Pb2Al2Si2O9 (Pbcn): theory against experiment

### Volume
| source | value | notes |
|---|---|---|
| experiment | 11.97 Å³/atom | diffraction |
| DFT (r2SCAN) | 12.04 Å³/atom | calculated |